Computed values

compound, symmetry, case, theory, remark, result
RuZn3, "I4/mmm, tetragonal", -, DFT (r2SCAN), -, heat of formation -0.17 eV per atom
Li2FeBO4, "C2221, orthorhombic", -, hybrid DFT (HSE06), -, average volume per atom 9.4 A^3/atom
KGd(CO3)2, "C2/c, monoclinic", -, "an estimate of Ce³⁺'s light (PBEsol ΔSCF and a learned potential's force constants, scaled to measurement)", -, estimated Ce³⁺ 5d→4f emission energy 3.17 eV
IrAsTe, "P213, cubic", -, r2SCAN+rVV10, -, net magnetic moment μ 0.00 Bohr magnetons per atom
tetragonal double perovskite barium yttrium tantalate, -, -, DFT (r2SCAN), -, heat of formation -3.48 eV per atom
CaFe3O5, "Cmcm, orthorhombic", -, hybrid DFT (HSE06), -, theoretical bandgap energy 0.49 eV
SrRh4Bi12, Im-3, (110) surface, r2SCAN+rVV10, -, workfunction 4.28 eV
Bi3PtGe6O18, P1, -, DFT (r2SCAN), -, heat of formation -1.48 eV per atom
BaSr7Al12O24Se2, "R3m, rhombohedral", (10-10)-oriented surface, DFT (r2SCAN), -, surface energy per unit area 1.32 J m-2
Cu2CdSnSe2S2, "C2, monoclinic", -, hybrid DFT (HSE06), -, net magnetic moment μ 0.00 Bohr magnetons per atom
Cu2InBS4, I-4, -, an optimally tuned hybrid (PBE-based), -, SR exact-exchange weight from optimal tuning 24.5 %; spread of the WF selected for tuning 4.33 Å²
Ba3NiO4, "R-3c, rhombohedral", -, HSEsol, -, net magnetic moment μ 0.00 Bohr magnetons per atom
Ti8Rh7Al15, "Imm2, orthorhombic", -, DFT (r2SCAN), -, net magnetic moment μ 0.00 Bohr magnetons per atom
SrNdCoO4, I4mm, (110) surface, "band alignment (HSE06, as a correction to r2SCAN)", about 0.6 eV more on a face of like energy; 4f levels left out, barrier height for electron injection from InP (HSE06) 0.48 eV
phosphorus oxynitride, "I212121, orthorhombic", -, DFT (r2SCAN), -, average volume per atom 12.4 A^3/atom
Sc2InC MAX phase, -, -, DFT-PBEsol, -, average volume per atom 18.1 A^3/atom
Cu2MgGeSe4, I-42m, -, HSE06+D3, -, "theoretical smallest direct band-gap energy Eg,dir 1.44 eV; theoretical electronic band gap Eg with SOC included 1.36 eV; density 5.13 g/cc; signed distance to the hull of all other phases (positive above) 20 meV atom⁻¹"
Nb3Zn3N, "Fd-3m, cubic", (110)-oriented surface, DFT (r2SCAN), -, surface energy per unit area 2.28 J m-2
CaTe3, "P-421m, tetragonal", -, DFT (r2SCAN), -, average volume per atom 32.0 A^3/atom
Cu2SnSe2S, "Cmc21, orthorhombic", -, HSE06+D3, -, "theoretical smallest direct band-gap energy Eg,dir 0.70 eV; theoretical electronic band gap Eg with SOC included 0.68 eV; density 5.64 g/cc; signed distance to the hull of all other phases (positive above) 20 meV atom⁻¹"
Ta2ZnGa2Al3, "P-4m2, tetragonal", (001)-oriented surface, DFT (r2SCAN), -, surface energy per unit area 1.81 J m-2
Mn2GeSe4, Pnma, -, r2SCAN+rVV10, -, largest atom-resolved magnetic moment 4.38 μB; spontaneous magnetization 0.00 T; energy of the lowest non-ferromagnetic order relative to the ferromagnetic state -64 meV per magnetic atom
Ti4C3P, "R-3m, rhombohedral", -, DFT (r2SCAN), -, density 4.72 g/cc; signed distance to the hull of all other phases (positive above) 40 meV atom⁻¹; cohesive energy 6.64 eV per atom; N(EF) 0.22 per eV per atom
Pt6AlSn, "P4/mmm, tetragonal", (112)-oriented surface, DFT (r2SCAN), -, surface energy per unit area 1.64 J m-2
indium(I) tetrafluoroborate, "Pnma, orthorhombic", (102)-oriented surface, r2SCAN+rVV10, perhaps lowered by a distortion, surface energy per unit area 0.17 J m-2
CaNi2Si2, "I4/mmm, tetragonal", -, DFT (r2SCAN), -, average volume per atom 15.1 A^3/atom
Ti5Co, Cmcm, -, DFT (r2SCAN), -, heat of formation -0.04 eV per atom
Cd2Sn2SbAs3, C2, interstitial Ag, "the study of a defect (r2SCAN+rVV10, against HSE06's band edges)", -, "formation energy of the defect with the Fermi level at mid-gap, under growth conditions that favour it 0.77 eV; interstitial formation energy at mid-gap (elemental reference) 0.76 eV"
PtCu3, Pm-3m, (100) surface, DFT (r2SCAN), -, surface energy per unit area 1.91 J m-2
LaNi2Ge3, I4/mmm, -, DFT (r2SCAN), -, modulus of elasticity in shear 59 GPa; Young modulus 151 GPa
ScNbNi2Sn2, "R3m, rhombohedral", "(0001)-oriented surface, non-spin-polarized", DFT (r2SCAN), may be polar, surface energy per unit area 1.64 J m-2
In2AlAsSe3, "Cm, monoclinic", -, r2SCAN+rVV10, -, formation energy of a surface Se vacancy 1.01 eV